DFT results

Crystal; Symmetry; System; Functional; Remark; Result; observed
Mo₄S₄Se₃Te; P3m1, no. 156; -; DFT (LDA); doubtful: the gap is so narrow that the bands may be inverted; effective mass of electrons 0.60 m_e; -
cinnabar-phase CdTe; -; +1.5% biaxial strain in the (0001) plane, other dimensions held; MACE-MPA-0 (machine-learned potential); -; "E_strain 3.625 meV/atom; average of the two in-plane principal stresses (tension taken as positive) 1.165 GPa"; -
BiGaSeTe₂; R3m, no. 160; -; optB88-vdW; -; volume 30.8 Å^3/atom; -
LaPt₂Si₂; I4/mmm, no. 139; -; DFT (PBE); -; density of electronic states g(E) within roughly 0.2 eV on either side of the Fermi level 0.597 states/eV per atom; -
BeSiCO; Pm, no. 6; -; AM05; doubtful: it includes the strain energy of another functional's geometry; energy relative to the I212121 ordering 119.3 meV/atom; -
Cr₃GaB₄; Pmmm, no. 47; -; DFT (LDA); -; formation enthalpy -0.41 eV/atom; -
fluorite HfH2; Fm-3m; -; WC; -; calculated energy gap 0.00 eV; -
WAg; Cmmm, no. 65; -; DFT (PBEsol); -; d_max from W to its first coordination shell 3.269 Å; -
InAlN₂; Pmn2₁, no. 31; -1.5% biaxial strain in the (001) plane; PET-MAD-S 1.6 (machine-learned potential); -; "E_strain 6.826 meV/atom; average of the two in-plane principal stresses (tension taken as positive) -5.800 GPa"; -
TiMo2SnS8; C2/m; +1.6% biaxial strain in the (001) plane, other dimensions held; PET-OMat-S (machine-learned potential); -; "E_strain 3.787 meV/atom; average of the two in-plane principal stresses (tension taken as positive) 1.752 GPa"; -
InGaAl₂N₄; P3m1, no. 156; +2% uniaxial strain along [0001]; DFT (PBE); -; volume 12.3 Å^3/atom; -
YInN2; R-3m; -; DFT (PBEsol); without LO-TO splitting; top zone-centre optical mode 539 cm-1; -
MoNbN₂; P-6m2, no. 187; -; DFT (PBEsol); -; "lattice constant a 2.932 Å; cell length c 5.445 Å; ρ 8.880 g/cc; average nearest-neighbor distance 2.165 Å; shortest Mo nearest-neighbor distance 2.157 Å"; -
Na₃FeO₄; Pmn2₁, no. 31; +1.6% biaxial strain in the (001) plane, other dimensions held; LDA+U; -; maximum site-projected spin moment 2.470 Bohr magnetons; -
NiCdIn₈; C222, no. 21; -; PET-OMat-S (machine-learned potential); -; "G_VRH 5.58 GPa; isotropic Young's modulus in the Voigt–Reuss–Hill (VRH) scheme 15.99 GPa; ν_VRH 0.431; longitudinal sound velocity vl (polycrystalline) 2.559 km/s; polycrystalline transverse sound velocity 0.888 km/s; Debye temperature derived from elastic moduli 102.1 K"; -
Co₅Ag₆Cu; P3m1, no. 156; -2.4% biaxial strain in the (10-10) plane; DFT (PBE); -; volume 14.2 Å^3/atom; -
LiRu6P4; P-6m2; -; SevenNet-0 (machine-learned potential); doubtful: it relaxed to a cell whose proportions differ from the given one's by over 8%; volume 13.9 Å^3/atom; -
Co2RhNiP2; P-62m; at 5 GPa; DFT (r2SCAN); -; total magnetic moment per atom 0.22 Bohr magnetons per atom; -
Hf4Sn2CN; P-3m1; -; PET-OMat-S (machine-learned potential); -; volume 17.2 Å^3/atom; -
Cd₃HgSTe₃; Pm, no. 6; +0.5% biaxial strain in the (100) plane; Stillinger-Weber (force field); -; "E_strain 0.420 meV/atom; average of the two in-plane principal stresses (tension taken as positive) 0.430 GPa"; -
HgCd₂Zn₂S₅; R3m, no. 160; +3% biaxial strain in the (0001) plane, other dimensions held; DFT (PBE); -; "average nearest-neighbor distance 2.485 Å; shortest Cd nearest-neighbour distance 2.579 Å; d_max from Cd to its first coordination shell 2.593 Å"; -
Ba₃PbSn₄O₁₂; Pmm2, no. 25; -; MACE-MPA-0 (machine-learned potential); without LO-TO splitting; top zone-centre optical mode 682 cm-1; -
orthorhombic Bi₂SiO₅; Cmc2₁, no. 36; -; SevenNet-l3i5 (machine-learned potential); -; formation enthalpy -1.84 eV/atom; -
Al₂NAs; Pm, no. 6; -; PW91; -; density of electronic states g(E) within roughly 0.4 eV on either side of the Fermi level 0.077 states/eV per atom; -
CoCu₃; P-6m2, no. 187; -; DFT (LDA); doubtful: it includes the strain energy of another functional's geometry; formation enthalpy 0.12 eV/atom; -
YAlO₃; R-3c, no. 167; +2.25% shear strain between [0001] and [1-100]; DFT (PBEsol); -; "lowest optical-branch frequency at the BZ center (negative for an imaginary mode) -35.81 cm-1; average electronic part of the relative permittivity 4.279; long-wavelength refractive index n∞ averaged over polarisation directions 2.068"; "unstrained YAlO3 (Pnma): refractive index 1.95 (single crystal, at 370 nm, Ce-activated); unstrained YAlO3 (orthorhombic distorted perovskite (Pbnm), Pnma): electronic permittivity 3.625 (single crystal, along b, 300 K, spectroscopic ellipsometry)"
AgInS2; R-3m; on the lattice of AgBiS2; DFT (PBE); doubtful; density of electronic states g(E) within roughly 0.2 eV on either side of the Fermi level 0.095 states/eV per atom; -
Ca2FeMoSb4; P-4m2; at 6 GPa; CHGNet 0.3.0 (machine-learned potential); -; volume 22.0 Å^3/atom; -
ZnHF; F-43m, no. 216; -; DFT (PBE); "doubtful; without LO-TO splitting"; top zone-centre optical mode 653 cm-1; -
InScPI; P-6m2, no. 187; -; PET-OMat-S (machine-learned potential); doubtful: it includes the strain energy of another functional's geometry; formation enthalpy -0.67 eV/atom; -
In₂Al₂SbAs₃; R3m, no. 160; -; PET-OMat-S (machine-learned potential); without LO-TO splitting; top zone-centre optical mode 342 cm-1; -
La₂PbSnO₆; R-3, no. 148; -; r²SCAN0; -; calculated energy gap 4.31 eV; -